compound, symmetry, expt., theory, result
cubic Mn3Si, No. 225, "density 6.6 g/cm³ (cubic), a = 5.722 Å (cubic DO3 (ordered Fe3Al type), powder X-ray diffraction)", r2SCAN, "volumetric mass density 7.415 g/cm^3; average nearest-neighbor distance ⟨d_NN⟩ 2.412 Å; cell parameter a 5.570 Å; ⟨d_NN⟩ (Mn site, 8-fold coordination) 2.412 Å"
orthorhombic Fe3Ni3Zn2C2, No. 69, -, r2SCAN, volumetric mass density 7.657 g/cm^3; average nearest-neighbor distance ⟨d_NN⟩ 2.041 Å; cell parameter a 7.548 Å; lattice constant b 7.548 Å; c 7.590 Å; mean interatomic distance between iron and its 2 nearest neighbouring atoms 1.901 Å
orthorhombic Sc3Rh3FeCo2Cd3, No. 44, -, PBEsol, volumetric mass density 8.587 g/cm^3; average nearest-neighbor distance ⟨d_NN⟩ 2.675 Å; cell parameter a 4.416 Å; lattice constant b 13.27 Å; c 6.297 Å; mean interatomic distance between iron and its 8 nearest neighbouring atoms 2.763 Å
orthorhombic BaTl2S4, No. 66, -, r2SCAN, "volumetric mass density 5.453 g/cm^3; average nearest-neighbor distance ⟨d_NN⟩ 2.612 Å; cell parameter a 6.775 Å; lattice constant b 10.89 Å; c 11.13 Å; ⟨d_NN⟩ (S site, 2-fold coordination) 2.576 Å"
tetragonal BaCaBiF, No. 129, -, HSE06, "volumetric mass density 5.463 g/cm^3; average nearest-neighbor distance ⟨d_NN⟩ 2.956 Å; cell parameter a 4.989 Å; c 9.901 Å; ⟨d_NN⟩ (Bi site, 4-fold coordination) 3.181 Å"
trigonal HfW3Se7Te, No. 156, -, r²SCAN+D3(BJ), "volumetric mass density 8.828 g/cm^3; average nearest-neighbor distance ⟨d_NN⟩ 2.581 Å; cell parameter a 3.415 Å; c 26.27 Å; ⟨d_NN⟩ (Hf site, 6-fold coordination) 2.621 Å"
trigonal NiIr2, No. 164, -, r2SCAN, "volumetric mass density 18.61 g/cm^3; average nearest-neighbor distance ⟨d_NN⟩ 2.577 Å; cell parameter a 2.680 Å; c 6.356 Å; ⟨d_NN⟩ (Ni site, 12-fold coordination) 2.628 Å"
Ca2MgIn3Zn4, C222, -, r2SCAN, volumetric mass density 5.313 g/cm^3; average nearest-neighbor distance ⟨d_NN⟩ 2.728 Å; cell parameter a 6.232 Å; lattice constant b 11.47 Å; c 6.211 Å; mean interatomic distance between magnesium and its 8 nearest neighbouring atoms 2.931 Å
rhombohedral HfTaTi3Ir, No. 160, -, r2SCAN, volumetric mass density 11.13 g/cm^3; average nearest-neighbor distance ⟨d_NN⟩ 2.720 Å; mean interatomic distance between tantalum and its 16 nearest neighbouring atoms 3.129 Å; mean interatomic distance between hafnium and its 16 nearest neighbouring atoms 3.130 Å
tetragonal TaWRu4Rh2, No. 123, -, r2SCAN, "volumetric mass density 14.18 g/cm^3; average nearest-neighbor distance ⟨d_NN⟩ 2.684 Å; cell parameter a 5.443 Å; c 3.854 Å; ⟨d_NN⟩ (W site, 12-fold coordination) 2.701 Å"
tetragonal CaAg3Ga, No. 107, -, r2SCAN, "volumetric mass density 6.861 g/cm^3; average nearest-neighbor distance ⟨d_NN⟩ 2.705 Å; cell parameter a 4.197 Å; c 11.91 Å; ⟨d_NN⟩ (Ca site, 18-fold coordination) 3.519 Å"
K2Cu2SeTe, P-6m2, -, HSE06, "volumetric mass density 4.202 g/cm^3; average nearest-neighbor distance ⟨d_NN⟩ 2.830 Å; cell parameter a 4.356 Å; c 9.904 Å; ⟨d_NN⟩ (K site, 12-fold coordination) 3.530 Å"